DFT results

Task: estimate the r2SCAN meta-GGA result for In<sub>4</sub>HgSe<sub>3</sub> (Pmn2<sub>1</sub>, no. 31).
Answer: mean atomic volume 33.0 Å^3/atom

Task: estimate the SevenNet-0 (machine-learned potential) result for Co<sub>2</sub>NiAl<sub>5</sub> (I4mm, no. 107).
Answer: mean atomic volume 12.6 Å^3/atom

Q: What does GGA-PBEsol give for IrCoAl<sub>2</sub> (P4/mmm, no. 123)?
A: The mean atomic volume is 12.4 Å^3/atom.

Task: estimate the EAM (force field) result for Co4CuAg5Al4 (P-1).
Answer: mean atomic volume 15.0 Å^3/atom

Task: estimate the CHGNet 0.3.0 (machine-learned potential) result for cerium sulfide iodide (CeSI) (Pbca, no. 61) (remark: doubtful: it relaxed to a cell whose proportions differ from the given one's by over 8%).
Answer: mean atomic volume 31.3 Å^3/atom
In the lab, it shows a volume of 30.90 Å³/atom (diffraction).

Q: What does PET-MAD-S 1.6 (machine-learned potential) give for tin ditelluride (SnTe<sub>2</sub>) (Pa-3, no. 205)?
A: The mean atomic volume is 36.6 Å^3/atom.

Task: estimate the r2SCAN meta-GGA result for Ta<sub>5</sub>TiFe<sub>2</sub> (P-4m2, no. 115).
Answer: mean atomic volume 15.8 Å^3/atom

Q: What does SevenNet-l3i5 (machine-learned potential) give for Zr3GaC (Cmcm)?
A: The mean atomic volume is 18.0 Å^3/atom.

Q: What does GGA-PBEsol give for UFe2Si2 (I4/mmm)?
A: The mean atomic volume is 13.9 Å^3/atom.

Q: What does HSE06+D3(BJ) give for HgInTeI (P3m1, no. 156)?
A: The mean atomic volume is 34.7 Å^3/atom.

Q: What does PET-MAD-S 1.6 (machine-learned potential) give for TiNb<sub>8</sub> (C2/m, no. 12)?
A: The mean atomic volume is 18.1 Å^3/atom.

Task: estimate the PET-MAD-S 1.6 (machine-learned potential) result for Ti<sub>6</sub>RuCu<sub>5</sub> (Cmm2, no. 35).
Answer: mean atomic volume 14.3 Å^3/atom

Task: estimate the HSE06 hybrid DFT result for MnGaGe (P4/nmm, no. 129).
Answer: mean atomic volume 17.3 Å^3/atom

Task: estimate the GGA-PBEsol result for Cs<sub>2</sub>InCrI<sub>6</sub> (Fm-3m, no. 225) (remark: not the ground state).
Answer: mean atomic volume 40.7 Å^3/atom

Task: estimate the vdW-DF2 result for RbKZnGe (Amm2).
Answer: mean atomic volume 36.0 Å^3/atom

Task: estimate the HSE06 hybrid DFT result for Cs<sub>2</sub>MgBr<sub>4</sub> (I4/mmm, no. 139).
Answer: mean atomic volume 37.6 Å^3/atom

Q: What does PET-OMat-S (machine-learned potential) give for Ca<sub>2</sub>LaAg<sub>2</sub>Ge<sub>2</sub> (R-3m, no. 166)?
A: The mean atomic volume is 24.9 Å^3/atom.

Q: What does GGA-PBEsol give for Ag2Zn3Ga2 (C2/m)?
A: The mean atomic volume is 15.7 Å^3/atom.

Q: What does r2SCAN meta-GGA give for Ca<sub>3</sub>Ni<sub>2</sub>Sn<sub>4</sub> (C2/m, no. 12)?
A: The mean atomic volume is 23.8 Å^3/atom.

Q: What does PET-OMat-S (machine-learned potential) give for HfTaFe<sub>2</sub>Ga<sub>10</sub> (I4/mmm, no. 139)?
A: The mean atomic volume is 16.0 Å^3/atom.

Task: estimate the BEEF-vdW result for Hf<sub>2</sub>ZrW<sub>3</sub>N<sub>6</sub> (P3, no. 143).
Answer: mean atomic volume 11.8 Å^3/atom

Q: What does TM give for NiSi2 (Fm-3m)?
A: The mean atomic volume is 12.9 Å^3/atom.
Measurements on NiSi2 (Fm-3m) find a volume of 13.17 Å³/atom (diffraction).

Q: What does r2SCAN meta-GGA give for FeCoNi6 (Fm-3m)?
A: The mean atomic volume is 10.7 Å^3/atom.

Task: estimate the vdW-DF result for MoBr<sub>2</sub>Cl<sub>2</sub> (C2/m, no. 12).
Answer: mean atomic volume 28.0 Å^3/atom